At the PET-MAD-S 1.6 (machine-learned potential) level, bromellite (beryllium monoxide) (+1% (10$\bar{1}$0) biaxial strain) shows an average volume per atom of 7.0 Å³/atom. Experiment gives unstrained BeO (P63mc) a volume of 6.90 Å³/atom (diffraction). At the PET-MAD-S 1.6 (machine-learned potential) level, FeSi-type ruthenium monosilicide (P2$_1$3, no. 198) (-1% uniaxial strain parallel to [110]) shows an average volume per atom of 13.1 Å³/atom. At the rVV10 level, AuSbS$_3$ (Cmc2$_1$, no. 36) shows an average volume per atom of 25.0 Å³/atom. According to Stillinger-Weber (force field), Zn$_2$Hg$_4$S$_3$Se$_3$ (P3m1, no. 156) (-1.5% (0001) biaxial strain) has an average volume per atom of 24.3 Å³/atom. According to PET-MAD-S 1.6 (machine-learned potential), Ba$_2$Bi intermetallic (I4/mmm, no. 139) has an average volume per atom of 44.6 Å³/atom. According to DFT (PBEsol), BaAg2Br8 (I422) has an average volume per atom of 31.1 Å³/atom. According to PET-MAD-S 1.6 (machine-learned potential), magnesium zirconium silicide (MgZr$_2$Si) (P4/mmm, no. 123) has an average volume per atom of 19.1 Å³/atom. According to DFT (PBEsol), Nb2BC (Amm2) has an average volume per atom of 10.7 Å³/atom.